Computed values

AgBiO2 [R-3m]; PET-OMat-S+D3(BJ) (machine-learned potential); cell volume per atom: 18 Å³ per atom
potassium tantalum oxide (KTaO₃) [Cmcm, No. 63]; PW91; cell volume per atom: 20 Å³ per atom; vs lab value: KTaO3 (Pm-3m): volume = 12.69 Å³/atom (298 K, diffraction)
VNbS₄ [Cmmm, No. 65]; GGA-PBEsol; cell volume per atom: 18 Å³ per atom
GeSc₂Se₂Te₂ [I4̄m2, No. 119]; GGA-PBEsol; cell volume per atom: 26 Å³ per atom
Zr₆C₅ [C2/m, No. 12]; GGA-PBEsol; cell volume per atom: 14 Å³ per atom
Ge₆SeTe₅ [Cm, No. 8], biaxially strained by -2% in the (001) plane; LDA; cell volume per atom: 25 Å³ per atom
Ti4Co5Ni [P4/mmm]; GGA-PBE; cell volume per atom: 13 Å³ per atom
Ta₂NbSi₆ [C222, No. 21]; r²SCAN; cell volume per atom: 14 Å³ per atom